When MoN in P63/mmc (+0.8% uniaxial strain along [11-20]) is calculated with DFT (PBEsol), the volume is 9.9 Å³ per atom. Experimentally, unstrained MoN (P63mc) has a volume of 10.01 Å³/atom (diffraction).
We ran MACE-MPA-0 (machine-learned potential) on Ni$_3$Cu$_3$Sn$_2$ in R3m (3 GPa) and found that its volume is 13.3 Å³ per atom.
When Mn$_3$Co$_3$Pt$_2$ in P$\bar{4}$m2 (+1% axial strain along [001] at fixed cross-section) is calculated with DFT (PBE), the mean distance to the nearest neighbour is 2.611 Å, the shortest distance from Co to its first shell of neighbours is 2.611 Å and the longest distance from Co to its first shell of neighbours is 2.723 Å.
When KLiSe in P4/nmm is calculated with PBE+D4, the static permittivity is 8.3.
When RuNiAg in Fmm2 is calculated with r2SCAN meta-GGA, the net moment is 0.72 μB per atom.
We ran DFT (PBE) on HfTiIr$_2$Si$_4$ in Pm and found that its density of states within about 0.2 eV of the Fermi level is 0.545 states/eV per atom.
We ran DFT-LDA on Ga3PAs2 in P3m1 (at 2 GPa) and found that its mean electron mass is 0.15 electron masses.
When LiBiHf2O6 in I-42m (at 4 GPa) is calculated with CHGNet 0.3.0 (machine-learned potential), the volume is 12.8 Å³ per atom.
When Dy$_3$NiAlS$_7$ in P6$_3$ is calculated with DFT (PBE), the energy of formation is -1.85 eV per atom.
We ran PET-OMat-S (machine-learned potential) on lonsdaleite (C) in P6$_3$/mmc ((10$\bar{1}$0) in-plane biaxial strain of -1.5%) and found that its energy relative to the unstrained cell is 10.20 meV/atom and its mean in-plane stress, positive in tension is -19.49 GPa.
When Zr$_3$CN$_2$ in P$\bar{3}$m1 (+2.25% axial strain along [1$\bar{1}$00] at fixed cross-section) is calculated with DFT (PBEsol), the mean distance to the nearest neighbour is 2.291 Å, the shortest distance from Zr to its first shell of neighbours is 2.280 Å and the longest distance from Zr to its first shell of neighbours is 2.369 Å.
We ran DFT (PBEsol) on Cd$_4$S$_2$SeTe in P3m1 (40% unlike-species pairs, P3m1 ordering) and found that its lattice constant a is 4.266 Å, its lattice constant c is 14.02 Å, its density is 5.416 g/cm³ and its mean distance to the nearest neighbour is 2.568 Å.
When In$_2$GaAl$_3$N$_6$ in Cm (ε_[010] = -1.6%, uniaxial) is calculated with MACE-MPA-0 (machine-learned potential), the energy relative to the unstrained cell is 2.435 meV/atom and the uniaxial stress, positive in tension is -3.965 GPa.
When ordered Zr$_{0.5}$Ti$_{0.5}$Si in Pmn2$_1$ ((010) in-plane biaxial strain of -2%) is calculated with optB88-vdW, the calculated band gap is 0.00 eV.
We ran r²SCAN+D3(BJ) on TlGaSSe in P-6m2 and found that its calculated smallest direct gap is 0.294 eV.
When W$_2$MoReS$_8$ in Pmm2 is calculated with PBE+D3(BJ), the bulk modulus is 58 GPa.